First-principles data

Compound	Space group	Case	measured	Theory	Remark	Result
ReSSe	P-6m2	-	-	vdW-DF-cx	-	density of states within about 0.2 eV of the Fermi level 0.848 states/eV per atom
VGeSi	Fdd2	-	-	AM05	-	density of states within about 0.2 eV of the Fermi level 0.605 states/eV per atom
TaNb<sub>3</sub>VN<sub>5</sub>	R3m	at 6 GPa	-	r2SCAN meta-GGA	-	density of states within about 0.2 eV of the Fermi level 0.518 states/eV per atom
Mn<sub>2</sub>As	P4/nmm	magnetic moments reversed on every other (110) plane	Mn2As (Cu2Sb (C38) type, P4/nmm): ordered moment = 3.5 μB (for Mn, 298 K, B site, neutron diffraction)	r2SCAN meta-GGA	-	density of states within about 0.2 eV of the Fermi level 0.470 states/eV per atom; spin polarisation near the Fermi level 44.48 %; largest spin moment on one atom 3.640 μB
AuIn<sub>4</sub>	Ccce	applied [001]–[010] shear of +3%	-	DFT (PBEsol)	-	density of states within about 0.2 eV of the Fermi level 0.380 states/eV per atom; energy relative to the unstrained cell 0.397 meV/atom; shear stress 0.173 GPa
MnCoPb	F-43m	-	-	DFT (PBE)	-	density of states within about 0.2 eV of the Fermi level 0.974 states/eV per atom; mean Fermi velocity 2.694 10⁵ m/s; spin polarisation near the Fermi level -53.21 %; largest spin moment on one atom 3.295 μB
ZrTiPb<sub>2</sub>	Pmma	+2% strain applied along the [100] axis	-	revPBE+SOC	-	density of states within about 0.2 eV of the Fermi level 0.523 states/eV per atom
VWO<sub>5</sub>	I4mm	at 4.5 GPa	-	DFT (PBEsol)	-	density of states within about 0.2 eV of the Fermi level 0.297 states/eV per atom
Ag2 Au1 Nb1 O4	P6̄m2, hexagonal	-	-	DFT (PBE)	doubtful: the k-mesh, or the interpolation on it, may be too coarse	density of states within about 0.2 eV of the Fermi level 0.163 states/eV per atom
Sn<sub>5</sub>C<sub>4</sub>Ge	R3m	at 10 GPa	-	DFT (PBEsol)	-	density of states within about 0.2 eV of the Fermi level 0.168 states/eV per atom
Mn<sub>3</sub>Fe<sub>3</sub>GaSi	R3m	+1% strain applied along the [0001] axis	-	DFT (PBE)	doubtful	density of states within about 0.2 eV of the Fermi level 0.574 states/eV per atom; spin polarisation near the Fermi level 70.43 %; largest spin moment on one atom 2.493 μB; energy relative to the unstrained cell 1.122 meV/atom; uniaxial stress, positive in tension 3.230 GPa
Pd	Fm-3m	-	-	TPSS	-	density of states within about 0.2 eV of the Fermi level 2.119 states/eV per atom; mean Fermi velocity 2.908 10⁵ m/s
fcc Ni	-	-2.25% strain applied along the [110] axis	unstrained Ni (fcc, Fm-3m): ordered moment = 0.6 μB (for Ni, 0 K, neutron diffraction)	RPBE	-	density of states within about 0.2 eV of the Fermi level 1.715 states/eV per atom; mean Fermi velocity 2.748 10⁵ m/s; spin polarisation near the Fermi level -79.97 %; largest spin moment on one atom 0.675 μB; energy relative to the unstrained cell 4.838 meV/atom; uniaxial stress, positive in tension -6.279 GPa
Ga<sub>2</sub>CO	P3m1	-1% strain applied along the [11-20] axis	-	DFT (PBEsol)	-	density of states within about 0.2 eV of the Fermi level 0.123 states/eV per atom; energy relative to the unstrained cell 0.650 meV/atom; uniaxial stress, positive in tension -1.730 GPa
SnTa<sub>2</sub>CGe<sub>2</sub>	I-4m2	-	-	r²SCAN+rVV10	-	density of states within about 0.2 eV of the Fermi level 0.569 states/eV per atom
HfNb<sub>3</sub>N<sub>4</sub>	Pm-3m	-	-	WC	-	density of states within about 0.2 eV of the Fermi level 0.462 states/eV per atom
La<sub>2</sub>WS<sub>6</sub>	R-3	-	-	optB88-vdW	doubtful	density of states within about 0.2 eV of the Fermi level 0.139 states/eV per atom
ZrTi<sub>2</sub>VSi<sub>4</sub>	Pmm2	lattice parameters set to TaTi<sub>2</sub>VSi<sub>4</sub> values	-	DFT-LDA	doubtful: the k-mesh, or the interpolation on it, may be too coarse	density of states within about 0.2 eV of the Fermi level 0.618 states/eV per atom
hexagonal WC	P-6m2	(0001) in-plane biaxial strain of +3%, no out-of-plane cell relaxation	-	DFT-LDA	-	density of states within about 0.2 eV of the Fermi level 0.173 states/eV per atom; mean Fermi velocity 4.872 10⁵ m/s
YInN<sub>2</sub>	P4/mmm	-2% strain applied along the [110] axis	-	DFT (PBEsol)	doubtful	density of states within about 0.2 eV of the Fermi level 0.032 states/eV per atom
hcp Zr	-	-	-	WC	-	density of states within about 0.2 eV of the Fermi level 1.028 states/eV per atom
Mn<sub>2</sub>OSe	R-3m	at 10 GPa	-	DFT (PBE)	-	density of states within about 0.2 eV of the Fermi level 0.499 states/eV per atom; mean Fermi velocity 3.285 10⁵ m/s; spin polarisation near the Fermi level -28.32 %; largest spin moment on one atom 3.479 μB
Hg<sub>2</sub>SeTe	Amm2	lattice parameters set to Cd<sub>2</sub>SeTe values	-	DFT (PBE)	-	density of states within about 0.2 eV of the Fermi level 0.382 states/eV per atom; mean Fermi velocity 5.924 10⁵ m/s
InTe	P63/mmc	-	-	DFT (PBEsol)	doubtful	density of states within about 0.2 eV of the Fermi level 0.549 states/eV per atom; mean Fermi velocity 4.895 10⁵ m/s; energy relative to the I4/mcm structure 84.10 meV/atom
NbWSe<sub>4</sub>	P-6m2	-	-	LDA (VWN)	-	density of states within about 0.2 eV of the Fermi level 0.484 states/eV per atom
α-Ti	P6<sub>3</sub>/mmc	-	-	SCAN	-	density of states within about 0.2 eV of the Fermi level 0.923 states/eV per atom
Sc<sub>2</sub>ZnSi	P4/mmm	at 1.5 GPa	-	DFT (PBEsol)	-	density of states within about 0.2 eV of the Fermi level 0.665 states/eV per atom; mean Fermi velocity 2.944 10⁵ m/s
InSn	Cmme	(100) in-plane biaxial strain of -4.5%, no out-of-plane cell relaxation	-	DFT (PBEsol)	-	density of states within about 0.2 eV of the Fermi level 0.475 states/eV per atom; mean Fermi velocity 10.65 10⁵ m/s
WC-type NbN	-	(0001) plane strained biaxially by +0.5%	-	DFT-LDA	-	density of states within about 0.2 eV of the Fermi level 0.127 states/eV per atom; energy relative to the unstrained cell 1.307 meV/atom; mean in-plane stress, positive in tension 3.918 GPa
VWN<sub>2</sub>	Imm2	-3% uniaxial deformation along [100], cell otherwise fixed	-	r2SCAN meta-GGA	-	density of states within about 0.2 eV of the Fermi level 0.478 states/eV per atom; mean Fermi velocity 4.310 10⁵ m/s; energy relative to the unstrained cell 20.54 meV/atom; uniaxial stress, positive in tension -23.78 GPa
rocksalt SnAs	Fm-3m	-	-	revPBE	-	density of states within about 0.2 eV of the Fermi level 0.320 states/eV per atom; mean Fermi velocity 14.71 10⁵ m/s; Drude plasma energy (mean over directions) 8.845 eV; resistivity times mean free path, ρλ (mean over directions) 9.320 10⁻¹⁶ Ω m²
bcc Co	-	-	Co (Im-3m): ordered moment = 1.7 μB (film, for Co)	optB86b-vdW	-	density of states within about 0.2 eV of the Fermi level 1.518 states/eV per atom; mean Fermi velocity 3.084 10⁵ m/s; spin polarisation near the Fermi level -81.43 %; largest spin moment on one atom 1.693 μB